First-principles data

[r²SCAN] Mn₄AuC₂As [P6̄m2, #187]: lattice constant a = 2.989 Å, lattice constant c = 12.22 Å
[r²SCAN] SrPdSi [P213]: lattice constant a = 6.527 Å [experimental value: a = 6.5 Å]
[HSE] Na₂PdH₄ [I4/mmm, #139]: lattice constant a = 5.317 Å, lattice constant c = 6.542 Å, density = 2.809 g/cm³, mean distance to the nearest neighbour = 1.886 Å, shortest distance between two atoms = 1.640 Å
[r²SCAN] ScZrN₂ [R3̄m, #166]: lattice constant a = 3.211 Å, lattice constant c = 15.74 Å, density = 5.822 g/cm³, mean distance to the nearest neighbour = 2.270 Å, shortest distance between two atoms = 2.270 Å
[GGA-PBEsol] Co₂FeSi [P4/mmm, #123], point defect Mn(Fe), sublattice concentration 1/8: lattice constant a = 3.881 Å, lattice constant c = 2.850 Å, mean distance from the doped site to its 8 nearest neighbours = 2.420 Å, change in volume per atom = 0.219 %
[r²SCAN] Hf₅Co₂Au [I4/mcm, #140], point defect Cu(Au), sublattice concentration 1/4: lattice constant a = 7.179 Å, lattice constant c = 11.26 Å, mean distance from the doped site to its 10 nearest neighbours = 2.913 Å, change in volume per atom = -0.902 %
[HSE] CsKNa₂Se₂ [P4mm, #99]: lattice constant a = 4.888 Å, lattice constant c = 7.988 Å, density = 3.271 g/cm³, mean distance to the nearest neighbour = 3.152 Å, mean distance from Cs to its 9 nearest neighbours = 3.673 Å
[HSE] AsNbO₄ [P2₁, #4]: lattice constant a = 5.782 Å, lattice constant b = 5.534 Å, lattice constant c = 7.011 Å
[r2SCAN+D3(BJ)] ordered SnS₀.₅Se₁.₅ [P3m1, #156]: lattice constant a = 3.784 Å, lattice constant c = 24.62 Å
[GGA-PBEsol] VPdTe₄, point defect Cr(V) in a sheet, sublattice concentration 1/6: lattice constant a = 3.653 Å, lattice constant b = 6.152 Å, height between the outermost atoms = 3.873 Å, mean distance from the doped site to its 6 nearest neighbours = 2.629 Å, change in area per atom = 0.211 %
[r²SCAN] Ba₃CaRu₂O₉ [P6₃/mmc, #194] (remark: not the ground state): lattice constant a = 5.913 Å, lattice constant c = 14.31 Å [experimental value: a = 5.9, c = 14.57 Å (diffraction)]
[r²SCAN] CoSb₂O₃Br₂, sheet: lattice constant a = 5.205 Å, lattice constant b = 8.221 Å, height between the outermost atoms = 5.962 Å
[r²SCAN] InAlBSb₃ [Imm2, #44]: lattice constant a = 4.182 Å, lattice constant b = 4.200 Å, lattice constant c = 18.56 Å, density = 5.274 g/cm³, mean distance to the nearest neighbour = 2.550 Å, shortest distance between two atoms = 2.422 Å
[r²SCAN] Sr2NiCuSb2 [P-6m2], Al substituting for Ni, 1 in 4: lattice constant a = 4.454 Å, lattice constant c = 9.117 Å, mean distance from the doped site to its 3 nearest neighbours = 2.681 Å, change in volume per atom = 1.376 %
[GGA-PBEsol] TiTa₂NiSi₄ [Pmm2, #25]: lattice constant a = 3.393 Å, lattice constant b = 7.412 Å, lattice constant c = 4.536 Å
[r2SCAN+D3(BJ)] HfZrTaS₆ [Cm, #8]: lattice constant a = 13.27 Å, lattice constant b = 3.533 Å, lattice constant c = 8.494 Å, density = 5.578 g/cm³, mean distance to the nearest neighbour = 2.494 Å, β of the conventional cell = 106.0 °
[GGA-PBEsol] AgSn2TeSe3 [R-3m]: lattice constant a = 8.174 Å, lattice constant c = 19.83 Å
[r²SCAN] Zr₄NbN₄ [I4/m, #87]: lattice constant a = 7.113 Å, lattice constant c = 4.627 Å, density = 7.289 g/cm³, mean distance to the nearest neighbour = 2.223 Å, shortest distance between two atoms = 2.221 Å
[r²SCAN] wolframite-type scandium tantalate: lattice constant a = 4.816 Å, lattice constant b = 5.703 Å, lattice constant c = 5.125 Å
[HSE] CsH₆AsC₂Se₂ [C2/c, #15], point defect Ge(As), sublattice concentration 1/4: lattice constant a = 10.06 Å, lattice constant b = 10.41 Å, lattice constant c = 9.885 Å, mean distance from the doped site to its 2 nearest neighbours = 1.946 Å, change in volume per atom = 1.130 %
[GGA-PBEsol] lanthanum diselenide (LaSe₂) [C2/m, #12], point defect I(Se) (4-fold site), sublattice concentration 1/20: lattice constant a = 7.134 Å, lattice constant b = 13.88 Å, lattice constant c = 4.273 Å, mean distance from the doped site to its 4 nearest neighbours = 3.188 Å, change in volume per atom = -0.295 %
[GGA-PBEsol] Ba4Ag2N, (010) film, about 12 Å thick (on the ordered crystal's own axes): lattice constant a = 7.667 Å, lattice constant b = 9.312 Å, mean distance to the nearest neighbour = 2.696 Å, height between the outermost atoms = 11.16 Å
[HSE] BeSiP2 [I-42d]: lattice constant a = 5.104 Å, lattice constant c = 10.18 Å, density = 2.480 g/cm³, mean distance to the nearest neighbour = 2.188 Å, mean distance from P to its 4 nearest neighbours = 2.209 Å
[r²SCAN] alpha-vanadium pentoxide: lattice constant a = 3.541 Å, lattice constant b = 11.52 Å, lattice constant c = 4.373 Å, density = 3.386 g/cm³, mean distance to the nearest neighbour = 1.687 Å, shortest distance between two atoms = 1.573 Å [experimental value: a = 3.571, b = 11.544, c = 4.383 Å (diffraction, on the paper's own axes), density 3.36 g/cm³ (293 K)]
[r²SCAN] stannite Cu₂HgGeS₄, point defect Be(Cu), sublattice concentration 1/8: lattice constant a = 5.545 Å, lattice constant c = 10.35 Å, mean distance from the doped site to its 4 nearest neighbours = 2.171 Å, change in volume per atom = -0.011 %
[r²SCAN] CdHg4Se3Te2 [C2], Bi substituting for Se (site 1 of 3), 1 in 9: lattice constant a = 6.385 Å, lattice constant b = 31.72 Å, lattice constant c = 4.510 Å, mean distance from the doped site to its 4 nearest neighbours = 2.815 Å, change in volume per atom = 1.669 %
[r²SCAN] TiW₆ [R3̄m, #166], point defect Sc(Ti), sublattice concentration 1/4: lattice constant a = 4.479 Å, lattice constant c = 19.27 Å, mean distance from the doped site to its 8 nearest neighbours = 2.789 Å, change in volume per atom = 0.767 %
[GGA-PBEsol] Pt3Ni4 [R3m], Fe substituting for Ni (site 3 of 4), 6.25% Fe: lattice constant a = 2.654 Å, lattice constant c = 43.91 Å, mean distance from the doped site to its 12 nearest neighbours = 2.543 Å, change in volume per atom = 0.173 %
[r²SCAN] scandium monoselenide (ScSe) [P6̄m2, #187], point defect S(Se), sublattice concentration 1/18: lattice constant a = 3.659 Å, lattice constant c = 3.537 Å, mean distance from the doped site to its 6 nearest neighbours = 2.689 Å, change in volume per atom = -0.646 %
[GGA-PBEsol] Fe₄NiAl₅ [P4/mmm, #123], point defect Ag(Ni), sublattice concentration 1/4: lattice constant a = 2.875 Å, lattice constant c = 14.19 Å, mean distance from the doped site to its 8 nearest neighbours = 2.606 Å, change in volume per atom = 1.669 %
[r²SCAN] Ta₄Mo₂RuCo [R3̄m, #166], point defect Ti(Mo), sublattice concentration 1/8: lattice constant a = 4.480 Å, lattice constant c = 21.96 Å, mean distance from the doped site to its 8 nearest neighbours = 2.771 Å, change in volume per atom = 0.172 %
[GGA-PBEsol] orthorhombic chromium monoboride: lattice constant a = 2.893 Å, lattice constant b = 7.773 Å, lattice constant c = 2.894 Å, density = 6.410 g/cm³, mean distance to the nearest neighbour = 1.953 Å, shortest distance between two atoms = 1.767 Å [experimental value: a = 2.969, b = 7.858, c = 2.932 Å (diffraction, on the paper's own axes), density 6.17 g/cm³ (orthorhombic)]